{"compound": "zinc-blende GaP", "space_group": "F-43m", "system": "(110) surface, 9.7 Å film", "method": "HSE06@PBE", "theoretical band gap [eV]": 1.68, "lab value": "bulk GaP (F-43m): band gap = 2.26 eV (300 K)"}
{"compound": "K₂HCl(112̄0) slab", "space_group": "R3̄m", "system": "d_slab = 8.6 Å", "method": "HSE06 hybrid DFT", "theoretical band gap [eV]": 3.77}
{"compound": "RbK2B2Ta3O12", "space_group": "Amm2", "method": "mBJ", "theoretical band gap [eV]": 4.07}
{"compound": "β-Ga₂O₃(100) slab", "system": "d_slab = 17.9 Å", "method": "GGA-PBEsol", "theoretical band gap [eV]": 2.20, "lab value": "bulk Ga2O3 (β, C2/m): optical gap = 4.7 eV (single crystal, (100) face, UV transmission)"}